compound	symmetry	case	theory	remark	result	lab value
MnFe$_3$	Pm-3m	-	MEAM (force field)	-	polycrystalline longitudinal sound velocity 5.396 km s⁻¹; transverse sound velocity v$_t$ of the polycrystalline aggregate 2.445 km s⁻¹; θ$_D$ from elastic constants 359.4 K	-
Li$_3$Tl	Fm-3m	3 GPa	GGA-PBEsol	-	average volume per atom 16 A^3/atom	Li3Tl (Fm-3m) at ambient pressure: volume = 18.55 Å³/atom (diffraction)
Zr2InAl	P4/mmm	-0.5% biaxial strain in the (100) plane	GGA-PBEsol	without LO-TO splitting	highest phonon wavenumber at q = 0 (without LO–TO splitting) 311 cm-1	-
CoSi$_2$	I4/mcm	-	GFN1-xTB (tight binding)	without LO-TO splitting	highest phonon wavenumber at q = 0 (without LO–TO splitting) 367 cm-1	-
K$_2$NaAuF$_6$	Fm-3m	-	HSE	doubtful: the cells may be in different spin or electronic states, so their differences needn't come from the stated change; without LO-TO splitting	highest phonon wavenumber at q = 0 (without LO–TO splitting) 497 cm-1	-
RuPt$_7$	Fm-3m	-	TM	-	average volume per atom 15 A^3/atom	-
3R-TaS2	R3m	-	r²SCAN+D3(BJ)	-	density of electronic states g(E) within roughly 0.2 eV on either side of the Fermi level 0.748 states/eV per atom; average Fermi velocity 2.691 10⁵ m/s	-
AlVO$_4$	P2/c	-	GGA-PBEsol	-	softest optical mode frequency at q = 0 (negative if unstable) 134.6 cm-1; mean electronic dielectric constant ε$_∞$ 7.036; polarization-averaged long-wavelength refractive index 2.652	-